- AuCuMg₂Si₂ (No. 22), in the AuCuZn₂Si₂ lattice: vdW-DF density of states within about 0.2 eV of the Fermi energy 0.378 states/eV per atom
- Ag₃CuIn₂Sn₂ (No. 6), (100) in-plane biaxial strain of +2.4%: DFT (PBEsol) density of states within about 0.2 eV of the Fermi energy 0.384 states/eV per atom
- Sr₂CoTeO₆ (No. 87): DFT (PBE) density of states within about 0.2 eV of the Fermi energy 0.547 states/eV per atom, degree of spin polarisation around EF -96.24 %, largest atomic spin magnetic moment 2.695 Bohr magnetons [measured: Sr2CoTeO6 (P21/c): ordered moment 2.15 μB (for Co, 2.9 K, neutron powder diffraction)]
- trizinc diantimonide (Zn₃Sb₂) (No. 224): r2SCAN+rVV10 (remark: doubtful) density of states within about 0.2 eV of the Fermi energy 0.238 states/eV per atom
- CoAgSi2 (Pmn21), on the lattice of CoAgGe2: DFT (PBE) density of states within about 0.2 eV of the Fermi energy 0.422 states/eV per atom
- SrPbP (P-6m2), at 2 GPa: PBEsol+D3(BJ) density of states within about 0.2 eV of the Fermi energy 0.357 states/eV per atom, Fermi-surface average of vF 6.378 10⁵ m/s
- MoReS2Se2 (P3m1): DFT (LDA) density of states within about 0.2 eV of the Fermi energy 0.603 states/eV per atom
- Zr₂Ag (No. 139), uniaxially strained by -1% along [100]: LDA (VWN) density of states within about 0.2 eV of the Fermi energy 0.671 states/eV per atom, Fermi-surface average of vF 4.002 10⁵ m/s
- ZrTiSi₂ (No. 11), (010) in-plane biaxial strain of +1%: TPSS density of states within about 0.2 eV of the Fermi energy 0.320 states/eV per atom
- Pb2CoZnO4 (P4/mmm): DFT (r2SCAN) density of states within about 0.2 eV of the Fermi energy 0.293 states/eV per atom, degree of spin polarisation around EF -53.74 %, largest atomic spin magnetic moment 2.177 Bohr magnetons
- SbBN₂ (No. 187): optB86b-vdW density of states within about 0.2 eV of the Fermi energy 0.479 states/eV per atom, Fermi-surface average of vF 4.478 10⁵ m/s
- omega-titanium: DFT (LDA) density of states within about 0.2 eV of the Fermi energy 0.976 states/eV per atom, Fermi-surface average of vF 2.453 10⁵ m/s, polycrystalline shear modulus in the Voigt-Reuss-Hill approximation 60.48 GPa, VRH-averaged elastic modulus E 156.6 GPa, C11 207.6 GPa, C12 99.17 GPa [measured: shear modulus 60 GPa (polycrystal, resonant ultrasound), Young's modulus 152 GPa (polycrystal, resonant ultrasound), C11 178.9 GPa (300 K, measured polycrystal stiffness), C12 90.2 GPa (300 K, measured polycrystal stiffness)]